RPBE+D3 gives a sheet of BiSbSeTe2 a calculated smallest direct gap of 1.089 eV. rVV10 gives bismuth tellurobromide (P6₃mc) (on the lattice of BiTeCl) a calculated smallest direct gap of 0.841 eV. When unstrained BiTeBr (P3m1) is measured, the smallest direct gap is 0.59 eV (absorption edge). AM05 gives monoclinic ZrO2 (P21/c) (-2.25% biaxial strain in the (010) plane) a calculated smallest direct gap of 4.007 eV. Experiment gives unstrained ZrO2 (monoclinic, P21/c) a smallest direct gap of 5.3 eV (electron energy loss spectroscopy). GW (G0W0 from LDA) gives HfSSe (P2/m) (+1% uniaxial strain along [001], other dimensions held) a calculated smallest direct gap of 1.196 eV. HSE06@PBE gives zincblende indium phosphide (+1.5% uniaxial strain along [110], other dimensions held) a calculated smallest direct gap of 1.117 eV. Measurements on unstrained InP (cubic (-43m), F-43m) find a band gap of 1.35 eV. HSEsol gives In₂AgKSe₄ (I-4) a calculated smallest direct gap of 1.347 eV. GW (G0W0 from PBE) gives wurtzite GaAs (P63mc) a calculated smallest direct gap of 0.576 eV. Experimentally, GaAs (F-43m) has a band gap of 1.5 eV (0 K). LDA gives sodium fluoride (P6₃/mmc) a calculated smallest direct gap of 5.542 eV. In experiments on NaF (Fm-3m), the band gap is 11.5 eV. PBE gives CsSbF6 (R-3) a calculated smallest direct gap of 5.636 eV. GW (G0W0 from PBE) predicts that tausonite (strontium titanate) (+1% uniaxial strain along [111]) has a calculated smallest direct gap of 3.693 eV. Experimentally, unstrained SrTiO3 (perovskite, Pm-3m) has a smallest direct gap of 3.75 eV (ellipsometry). HSE06@PBE gives ZnCdSSe (P3m1) (+1.5% biaxial strain in the (0001) plane) a calculated smallest direct gap of 1.681 eV. In experiments on Cd0.5Zn0.5S0.5Se0.5 (wurtzite, P63mc), the band gap is 2.45 eV (film, 300 K, optical transmission). HSE06 gives a two-dimensional crystal of gallium(II) sulfide a calculated smallest direct gap of 3.683 eV. PBE gives GaAlAsP (Pm) (-1.5% uniaxial strain along [010]) a calculated smallest direct gap of 1.356 eV. PBEsol gives ordered Cd₀.₅Mg₀.₅F₂ (Cmmm) a calculated smallest direct gap of 4.311 eV. HSEsol predicts that scandium tantalate (P-4m2) has a calculated smallest direct gap of 4.329 eV. r2SCAN gives paraelectric lithium tantalate (+4.5% biaxial strain in the (0001) plane, other dimensions held) a calculated smallest direct gap of 3.511 eV. When unstrained LiTaO3 (R3c) is measured, the smallest direct gap is 4.9 eV (298 K). PBE predicts that ordered Mg₀.₁₂₅Zn₀.₈₇₅S (P3m1) has a calculated smallest direct gap of 2.186 eV. HSE06 gives CeOSe (F-43m) a calculated smallest direct gap of 2.253 eV. HSE06@PBE predicts that ferroelectric LiNbO3 (R3c) has a calculated smallest direct gap of 5.499 eV. When it is measured, the smallest direct gap is 4.12 eV (optical absorption). GLLB-SC gives chalcopyrite CuBS₂ (+2.4% biaxial strain in the (001) plane, other dimensions held) a calculated smallest direct gap of 3.099 eV. In experiments on unstrained CuBS2 (I-42d), the band gap is 3.61 eV (powder, UV-Vis diffuse reflectance). LAK predicts that wurtzite indium nitride (P6₃mc) has a calculated smallest direct gap of 0.242 eV. As measured, it has a band gap of 0.69 eV. HSEsol predicts that a two-dimensional crystal of tin selenide (+2.25% biaxial strain in its plane) has a calculated smallest direct gap of 1.524 eV. r2SCAN+rVV10 gives ordered AlSe₀.₇₅S₀.₂₅ (P3m1) (+2.4% biaxial strain in the (0001) plane) a calculated smallest direct gap of 2.203 eV. PBEsol predicts that ordered In₀.₅Al₁.₅O₃ (C2/m) has a calculated smallest direct gap of 3.353 eV. PBE0 predicts that GeSiO4 (Cmmm) (+1% uniaxial strain along [100]) has a calculated smallest direct gap of 5.625 eV. LDA+U predicts that V₄CaCs₂O₁₂ (P4/mmm) has a calculated smallest direct gap of 2.487 eV. PBE predicts that AlGa₂PAs₂ (Pm) (-1% biaxial strain in the (001) plane) has a calculated smallest direct gap of 1.256 eV. GLLB-SC predicts that NbInC₂ (P6₃mc) (-4.5% biaxial strain in the (0001) plane, other dimensions held) has a calculated smallest direct gap of 1.938 eV. HSE06 gives ZrTiN2O (Cm) a calculated smallest direct gap of 2.627 eV. HSE06@PBE gives a two-dimensional crystal of ZrPtS₄ a calculated smallest direct gap of 2.174 eV. PW91 predicts that sodium lanthanum titanate (P4/mmm) has a calculated smallest direct gap of 2.181 eV. HSE06 gives orthorhombic GeS (Pnma) a calculated smallest direct gap of 1.821 eV. In experiments on it, the smallest direct gap is 1.6 eV (single crystal, room-temperature absorption).